PtCoSe2 (R-3m)
functional: DFT-PBE
cell volume per atom: 18.4 A^3/atom

Ti2PdZn (P4/mmm)
functional: AM05
cell volume per atom: 15.1 A^3/atom

CeRu2Si2 (I4/mmm)
functional: PET-OMat-S (machine-learned potential)
cell volume per atom: 17.1 A^3/atom
lab value: volume 17.15 Å³/atom (diffraction)

Ba2VNiO6 (P4/mmm)
functional: PET-OMat-S (machine-learned potential)
cell volume per atom: 13.1 A^3/atom

Pt4S3Se4Te (Pm), +2% biaxial strain in the (001) plane
functional: rev-vdW-DF2
cell volume per atom: 21.9 A^3/atom

In4PAs3 (R3m)
functional: MACE-MPA-0 (machine-learned potential)
cell volume per atom: 28.9 A^3/atom

rocksalt zirconium nitride
functional: DFT-PBE
cell volume per atom: 12.1 A^3/atom
lab value: volume 11.99 Å³/atom (diffraction)

SiGe (Imm2), -0.5% biaxial strain in the (001) plane
functional: DFT (LDA)
cell volume per atom: 21.6 A^3/atom

In3Ga4AlS8 (P3m1)
functional: PBE+D3(BJ)
cell volume per atom: 23.1 A^3/atom

ordered WSe0.25S1.75 (Cm), -3.6% biaxial strain in the (100) plane
functional: PET-OMat-S+D3(BJ) (machine-learned potential)
cell volume per atom: 17.0 A^3/atom

HfWTi3C5 (R3m), +1% uniaxial strain along [0001]
functional: DFT-PBEsol
cell volume per atom: 10.5 A^3/atom

B3P2Sb (Imm2)
functional: revPBE+D3(BJ)
cell volume per atom: 13.0 A^3/atom

cristobalite-type boron phosphate (I-4)
functional: WC
cell volume per atom: 10.7 A^3/atom
lab value: volume 10.38 Å³/atom (diffraction)

Ni2PdIn3 (Cmmm), at 6 GPa
functional: DFT-r2SCAN
cell volume per atom: 17.4 A^3/atom

Pb3C2Ge (P63mc)
functional: PET-OMat-S (machine-learned potential)
cell volume per atom: 23.5 A^3/atom

ordered Ge0.75Si0.25 (Cm), -3% biaxial strain in the (001) plane
functional: PET-MAD-S 1.6 (machine-learned potential)
cell volume per atom: 21.3 A^3/atom

Sr2TiSnO6 (Pmm2), at 5 GPa
functional: rigid-ion Morse (force field)
remark: doubtful
cell volume per atom: 12.4 A^3/atom

Cs2Cu2TiSe4 (P42/mcm), at 0.5 GPa
functional: CHGNet 0.3.0 (machine-learned potential)
cell volume per atom: 27.7 A^3/atom
lab value: Cs2Cu2TiSe4 (P42/mcm) at ambient pressure: volume 27.08 Å³/atom (153 K, diffraction)

MgPbO2 (P4/nmm)
functional: LAK
cell volume per atom: 19.0 A^3/atom

Hg3SeTe2 (C2221)
functional: DFT-PBEsol
cell volume per atom: 32.6 A^3/atom

SnSi6C3 (Cm)
functional: DFT-r2SCAN
cell volume per atom: 13.9 A^3/atom

AlVAs2Br2 (I-4m2), +2% biaxial strain in the (001) plane
functional: DFT-PBEsol
remark: doubtful
cell volume per atom: 22.6 A^3/atom

cubic strontium titanate (Pm-3m), -3% uniaxial strain along [111]
functional: rigid-ion Morse (force field)
cell volume per atom: 11.9 A^3/atom
lab value: unstrained SrTiO3 (Pm-3m): volume 11.85 Å³/atom (diffraction)

Cd3ZnTe2Se2 (Cmm2), +0.75% uniaxial strain along [010]
functional: DFT (LDA)
cell volume per atom: 28.6 A^3/atom

Ga3ScO6 (R32)
functional: GFN1-xTB (tight binding)
cell volume per atom: 10.1 A^3/atom

Sn2GeSiO8 (P2/m), +1.5% biaxial strain in the (001) plane
functional: rigid-ion Morse (force field)
cell volume per atom: 10.5 A^3/atom

Ge2SbGaTe5 (P3m1), -2% biaxial strain in the (0001) plane
functional: rev-vdW-DF2
cell volume per atom: 27.8 A^3/atom

InGaSbCl (P3m1), at 3 GPa
functional: vdW-DF-C09
cell volume per atom: 23.3 A^3/atom

Y2Al5BN8 (P3m1), at 9 GPa
functional: DFT-PBE
cell volume per atom: 11.3 A^3/atom

Ga3SbN4 (P3m1)
functional: DFT-PBEsol
cell volume per atom: 12.8 A^3/atom

In4P3N (P-43m), +0.8% biaxial strain in the (001) plane
functional: MACE-MPA-0 (machine-learned potential)
cell volume per atom: 23.6 A^3/atom

ordered Hf0.5Zr0.5 (Pm-3m)
functional: PET-OMat-S (machine-learned potential)
cell volume per atom: 22.5 A^3/atom